Simulation summary

| crystal | symmetry | case | functional | remark | result | observed |
|---|---|---|---|---|---|---|
| TaTi3C4 | Pm-3m | neutral C_i, 32 atoms per supercell | rMS-RPBEl | - | density of states N(E) averaged over approximately EF ± 0.4 eV 0.247 states/eV per atom | - |
| alpha-polonium | - | - | DFT (r2SCAN) | - | cell volume per atom 37.2 Å³/atom | volume 37.43 Å³/atom (283 K, diffraction) |
| NiAl6 | R-3 | neutral v_Al, 63 atoms per supercell | DFT (r2SCAN) | - | average outward relaxation of the first-neighbor shell around the defect -0.042 Å; maximum host-atom displacement 0.227 Å | - |
| InAl2P2As | P6_3mc | Ge_As, 1 out of 8 | PBEsol+D3 | doubtful: it includes the strain energy of another functional's geometry | energy of substitution 1.01 eV | - |